Computed values

Formula & Space group & Case & Functional & Remark & Result & measured \\
\hline
SrCoSb2S5 & P2_1/c & - & r²SCAN & - & E_compound − E_competing phases 45 meV atom⁻¹; cohesive energy (E_coh) 3.75 eV/atom & - \\
CaMn3O4 & Pmn2_1 & - & HSE06 & - & V/N 14.1 Å3/atom & - \\
BiCoMn2O6 & P2_1/c & - & r²SCAN+U+rVV10 & the magnetic order is undecided & max. atomic moment 3.32 μ_B; μ_0M_s 0.43 T; absolute DOS spin polarization at E_F 100 %; energy by which FM order is favored over the best competing order -17 meV per magnetic atom & - \\
YAg3PdO4 & R3 & - & r²SCAN & - & magnetic moment 0.00 μ_B/atom & - \\
HfIrCu & Pnma & - & a learned potential, on a structure that the potential relaxed and DFT didn't & - & volume of the MLFF-optimized structure without DFT optimization 16.07 Å3/atom; formation energy from a machine-learning potential on its own relaxed structure without DFT relaxation -0.522 eV/atom; MLIP energy above competing phases (MLIP-relaxed structure, no DFT relaxation) 136 meV atom⁻¹ & - \\
Mg2As2O7 (magnesium pyroarsenate) & Fd-3m & - & HSE06 & - & calculated E_g (direct) 2.56 eV & - \\
Ca2SnI3 & R-3m & - & r²SCAN+rVV10 & - & calculated band gap E_g 0.97 eV & - \\
Pd3B2 & Pmn21 & - & r²SCAN & - & ΔE_f -0.20 eV/atom & - \\
LaBiZnO4 & P2_1/c & spin-unpolarized & r²SCAN+rVV10 & - & ΔE_f -2.25 eV/atom & - \\
LiNiO2 (lithium nickelate) & C2/m & - & r²SCAN+U & - & ΔE_f -1.50 eV/atom & LiNiO2 (R-3m): formation enthalpy -593.2 kJ/mol (powder, 298 K, high-temperature oxide melt drop solution calorimetry) \\
RuGe2 & C2/m & - & r²SCAN & - & magnetic moment 0.00 μ_B/atom & - \\
BaZnFeF7 & P21/c & - & r²SCAN+U & - & ΔE_f -3.14 eV/atom & - \\